First-principles data

| Formula | Space group | Case | measured | Theory | Result |
|---|---|---|---|---|---|
| MgCdPtO<sub>4</sub> | Imma | - | - | HSE06 | calculated band gap 2.67 eV |
| Ga4SnS4 | I-4 | - | - | HSE06 | calculated smallest direct gap 2.46 eV |
| RbPN<sub>2</sub> | I-42d | - | - | r²SCAN | crystallographic density D<sub>x</sub> 4.59 g/cm3; decomposition energy (negative if stable) 31 meV atom⁻¹; cohesive energy (E<sub>coh</sub>) 4.05 eV atom⁻¹ |
| LiBiTe2 | Fdd2 | - | - | r²SCAN | cell volume per atom 30.8 Å³/atom |
| Pt2P3S | P-1 | - | - | r²SCAN | crystallographic density D<sub>x</sub> 8.17 g/cm3; decomposition energy (negative if stable) 89 meV atom⁻¹; cohesive energy (E<sub>coh</sub>) 4.70 eV atom⁻¹ |
| Yb<sub>2</sub>NiAg<sub>2</sub>Zn<sub>4</sub> | Cm | U: 5, valence: 2 | - | r²SCAN+U, with Yb²⁺ and U = 5 eV | r2SCAN+U band gap including 4f electrons 0.00 eV |
| Cs<sub>2</sub>AsP<sub>2</sub> | Fmmm | - | - | r²SCAN | net magnetic moment μ 0.00 μ_B/atom |
| LiMg<sub>3</sub>CoO<sub>5</sub> | R3m | - | - | r²SCAN+rVV10 | net magnetic moment μ 0.00 μ_B/atom |
| Rb2Pb2O3 | I213 | - | - | r²SCAN | E<sub>f</sub> -1.40 eV atom⁻¹ |
| NaBaBr<sub>3</sub> | Pnma | temperature: 300 | - | r²SCAN | four-phonon contribution to the total scattering rate of heat-carrying phonons at room temperature (BTE, r2SCAN) 26 %; MFP below which phonons contribute 50% of κ<sub>lat</sub> at room temperature (r²SCAN, BTE) 2.5 nm |
| AuSb<sub>8</sub>Te | R-3m | - | - | r²SCAN | solar-weighted absorptance of a planar surface 11 %; −ε′/ε″ (633 nm) 2.59; reflectivity at 633 nm 90 %; visible light transmittance of a film 10 nm thick 17 %; polarization contrast in reflectance at 633 nm 3 points; average interband ε<sub>2</sub> from 800 to 2500 nm 82.0 |
| InOI (indium oxyiodide) | Pmmn | - | - | r²SCAN | highest hole effective mass in any crystal direction 44.42 mₑ; vertical energy spacing from the valence band edge to the next band below 0.17 eV; closest approach in energy of the next band to the lowest conduction band in the vicinity of the CBM 2.09 eV; closest approach in energy of the top valence band to the next lower band around the VBM 0.00 eV; splitting between the spin-up and spin-down conduction band minima 0.00 eV; abs(E<sub>v</sub>↑ − E<sub>v</sub>↓) 0.00 eV |
| Al<sub>4</sub>Si<sub>9</sub>P<sub>3</sub> | P-4m2 | - | - | PBEsol, at 300 K with vibrations | atomic volume at room temperature with phonon contributions (PBEsol) 20.65 Å³/atom |
| Ba5Hf3Sb2O15 | R3m | - | - | r²SCAN | net magnetic moment μ 0.00 μ_B/atom |
| Zr<sub>3</sub>HgN | Pm-3m | - | - | PBEsol | ρ(300 K) for 8 nm × 8 nm wire 74.8 uOhm cm |
| Tc<sub>2</sub>RhSi<sub>2</sub> | I4/mmm | - | - | r²SCAN with the coupling to phonons | electronic heat capacity coefficient γ<sub>el</sub> (r2SCAN functional) 12.37 mJ/(mol K²) |
| GaTeCl | P1 | - | - | the Wannier-Mott model (on r²SCAN's masses and permittivity) | exciton binding energy E<sub>b</sub> (Wannier–Mott model) 0.258 eV; a<sub>exc</sub> (Wannier-Mott) 5.4 angstrom |
| AlGeSe | R-3m | - | - | HSE06+D3 | calculated smallest direct gap 1.55 eV; crystallographic density D<sub>x</sub> 4.23 g/cm3; decomposition energy (negative if stable) 15 meV atom⁻¹ |
| alpha-ruthenium tetraphosphide | P2<sub>1</sub>/c | - | density 4.86 g/cm³ (r (CdP4 type), 298 K, X-ray density) | r²SCAN | crystallographic density D<sub>x</sub> 4.82 g/cm3; decomposition energy (negative if stable) 17 meV atom⁻¹; cohesive energy (E<sub>coh</sub>) 4.48 eV atom⁻¹ |
| Rb<sub>2</sub>PtS<sub>2</sub> | Immm | - | - | r²SCAN+rVV10 | electron Fröhlich coupling constant α 2.28; Fröhlich polaron binding energy for electrons 43.4 meV; Fröhlich α<sub>h</sub> 2.78; Fröhlich polaron binding energy for holes 53.7 meV; mean longitudinal optical phonon energy ħω_LO 19 meV; static dielectric constant used in the polaron calculation 7.8 |
| KHCO<sub>3</sub> (potassium bicarbonate) | P1 | - | - | PBEsol | net magnetic moment μ 0.00 μ_B/atom |
| half-Heusler TiIrSb | - | - | - | r²SCAN | highest hole effective mass in any crystal direction 0.92 mₑ; vertical energy spacing from the valence band edge to the next band below 0.00 eV; closest approach in energy of the next band to the lowest conduction band in the vicinity of the CBM 0.50 eV; closest approach in energy of the top valence band to the next lower band around the VBM 0.00 eV |
| Rh2MnGa | Fm-3m | - | - | r²SCAN | E<sub>f</sub> -0.69 eV atom⁻¹ |
| GaAlSiO4 | Pna21 | - | - | r²SCAN | cell volume per atom 14.4 Å³/atom |
| ZrTi<sub>2</sub>Hg | P4<sub>2</sub>/mmc | wavelength: 633, thickness: 10 | - | PBEsol, from the optical spectrum | ω<sub>p</sub>,intra 3.14 eV |
| Cs2Ti2O5 | C2/m | - | - | HSE06 | calculated smallest direct gap 5.17 eV |
| Heusler ScCu<sub>2</sub>Ga | Fm-3m | - | - | r²SCAN | ρ(300 K) 17.5 uOhm cm |
| pyrite-type NiS2 | Pa-3 | - | volume 15.24 Å³/atom (135 K, diffraction) | r²SCAN | cell volume per atom 15.4 Å³/atom |
| Pb<sub>2</sub>SBr<sub>2</sub> | R-3m | - | - | r²SCAN+rVV10 with independent particles and r²SCAN+rVV10's gap, at long wavelengths | zero-frequency birefringence at the independent-particle level 0.078; index of refraction n(λ → ∞) at the independent-particle level 2.71 |
| Li2Hg2S3 | I-4m2 | - | - | HSE06 | cell volume per atom 21.4 Å³/atom |
| RhSiS | P2<sub>1</sub>/c | - | - | r²SCAN | crystallographic density D<sub>x</sub> 5.79 g/cm3; cohesive energy (E<sub>coh</sub>) 4.99 eV atom⁻¹; D(E<sub>F</sub>) 0.122 per eV per atom |
| SrRh4Zn6 | P-6m2 | wavelength: 633, thickness: 10 | - | PBEsol | lowest principal plasma energy 2.98 eV; reflectivity at 633 nm 65 %; −ε′/ε″ (633 nm) 0.56; CIE L* 83; red–green coordinate a* 1; CIE b* 6 |